CdMg3SeTe3 [Amm2] by PBEsol+D3(BJ) => average volume per atom 30.6 A^3/atom
Al4 Ga1 N2 P3 [I-4m2], -1.2% biaxial strain in the (001) plane by DFT (PBEsol) => average volume per atom 15.6 A^3/atom
Nb4B2SnSe [P-6m2] by DFT (r2SCAN) => average volume per atom 15.8 A^3/atom
Pt1 Ta4 [Fmmm] by hybrid DFT (HSE06) => average volume per atom 17.5 A^3/atom
Cu2 Y1 Zn3 [P6/mmm] by hybrid DFT (HSE06) => average volume per atom 16.2 A^3/atom
Al1 Si1 Y1 [I41md] by DFT (PBEsol) => average volume per atom 19.8 A^3/atom; vs measured: Al1 Si1 Y1 (Cmcm): volume 19.57 Å³/atom (diffraction)
Cl4 K2 O2 Ru1 [I4/mmm] by vdW-DF-cx => average volume per atom 23.2 A^3/atom
Ti4InN2S [P-6m2] by DFT (r2SCAN) => average volume per atom 13.3 A^3/atom
Zn4SSe3 [P-43m], at 4 GPa by DFT (LDA) => average volume per atom 19.7 A^3/atom
V5Pd [Cmmm] by SOGGA11 => average volume per atom 14.3 A^3/atom
ordered Pd3Te1.5Se0.5 [R3] by MS1 => average volume per atom 20.3 A^3/atom
KNa2Sb [Fm-3m], -1.6% biaxial strain in the (001) plane by DFT (LDA) => average volume per atom 26.1 A^3/atom
Cu2Hg2In2Te3S3 [P1] by DFT (r2SCAN) => average volume per atom 27.2 A^3/atom
Ba1 K1 O6 Ru2 [Pmmm] by DFT (r2SCAN) (remark: doubtful) => average volume per atom 12.5 A^3/atom
Ag1 Ba1 Na1 S4 Sn1 [I-4] by r²SCAN+D3(BJ) => average volume per atom 25.3 A^3/atom
Rh1 Ru3 [P63/mmc] by PET-OMat-S (machine-learned potential) => average volume per atom 13.8 A^3/atom
cubic Cs2ZrI6 by MS0 => average volume per atom 47.2 A^3/atom
S [Cmme], at 1.5 GPa by HSE06+D3 => average volume per atom 22.8 A^3/atom; vs measured: S (Fddd) at ambient pressure: volume 25.76 Å³/atom (298 K, diffraction)
ZrNbGa4 [F-43m] by hybrid DFT (HSE06) => average volume per atom 16.2 A^3/atom
S4 Sc2 Ti1 [Cmmm] by DFT (PBEsol) => average volume per atom 18.4 A^3/atom
Al4 C1 O4 [I-4] by DFT (r2SCAN) => average volume per atom 11.7 A^3/atom; vs measured: Al4 C1 O4 (Cmc21): volume 12.46 Å³/atom (diffraction)
ordered CuSn0.5Si0.5O3 [Pmm2] by hybrid DFT (HSE06) (remark: not the ground state) => average volume per atom 13.2 A^3/atom
Fr2CaH4 [I4/mmm] by DFT (PBEsol) => average volume per atom 23.0 A^3/atom
Mg3Zn2Se5 [I-4m2], +1% uniaxial strain along [110] by TM => average volume per atom 24.5 A^3/atom
Cu2VTeS3 [Cm], +1.5% biaxial strain in the (001) plane by r²SCAN+D3(BJ) => average volume per atom 22.1 A^3/atom
fluorite-type SrCl2 [Fm-3m], -0.8% uniaxial strain along [110] by rev-vdW-DF2 => average volume per atom 28.5 A^3/atom; vs measured: unstrained SrCl2 (Fm-3m): volume 28.23 Å³/atom (diffraction)
Ga1 O8 V3 [Cm], -1.2% uniaxial strain along [010] by DFT (r2SCAN) => average volume per atom 11.2 A^3/atom
Ba2 Cu1 Zn1 [R3m], at 4.5 GPa by hybrid DFT (HSE06) => average volume per atom 29.5 A^3/atom
Mo1 S4 Sn1 [Cm], +3% biaxial strain in the (100) plane by r²SCAN+rVV10 (remark: doubtful: this method may have relaxed the cell to another structure than the given one) => average volume per atom 21.9 A^3/atom
F4 Tl2 V1 [I4/mmm], +1.6% biaxial strain in the (001) plane by PET-OMat-S (machine-learned potential) => average volume per atom 18.6 A^3/atom
Co1 W1 [Pmma] by DFT (r2SCAN) => average volume per atom 12.8 A^3/atom
Ba2 Mg2 P4 Sr1 [C2/m] by GAM => average volume per atom 26.7 A^3/atom